DFT results

RPA@r2SCAN gives B2 ScP a formation energy of -1.00 eV per atom. In experiments on ScP (Fm-3m), the formation enthalpy is -343 kJ/mol (298 K, Knudsen effusion at 1767-2209 K). DFT-r2SCAN predicts that Sc6SnGeO4 [C2/m] has a density of states within about 0.4 eV of the Fermi level of 0.443 states/eV per atom. DFT-r2SCAN gives Cu4AuSn [C2] a volume of 14.2 Å³ per atom. vdW-DF-C09 predicts that MgTiHgGa [No. 47] has a volume of 17.3 Å³ per atom. MACE-MPA-0 (machine-learned potential) predicts that B20 RuSi ((111) in-plane biaxial strain of +1.5%, no out-of-plane cell relaxation) has an energy relative to the unstrained cell of 8.134 meV/atom and a mean in-plane stress, positive in tension of 6.109 GPa. WC predicts that Rb₂TaNbO₆ [No. 44] ([010], [100] shear strain component = +2.25%) has a mean electron effective mass of 0.55 electron masses. PET-OMAD-S (machine-learned potential) predicts that Hf₂Pb [No. 140] has a volume of 22.7 Å³ per atom. DD-r2SCANH predicts that Al₃N₂As [No. 36] (+1.5% (001) biaxial strain) has a theoretical band gap of 2.93 eV. optB88-vdW predicts that VNi7Ge2 [I4/mmm] (at 6 GPa) has a density of states within about 0.2 eV of the Fermi level of 0.454 states/eV per atom. AM05 predicts that W₄CuAgGa₂ [No. 6] has a density of states within about 0.2 eV of the Fermi level of 0.456 states/eV per atom. AM05 gives CoPt₃ [No. 12] (ferromagnetic alignment) a volume of 14.0 Å³ per atom. Experiment gives CoPt3 (Pm-3m) a volume of 14.06 Å³/atom (diffraction). B3PW91 predicts that 6H-SiC ([11̄00], [112̄0] shear strain component = +1.5%) has a theoretical smallest direct gap of 4.569 eV and a median energy of the optical transitions of 9.135 eV. In experiments on unstrained SiC (3C, F-43m), the smallest direct gap is 6.0 eV (298 K).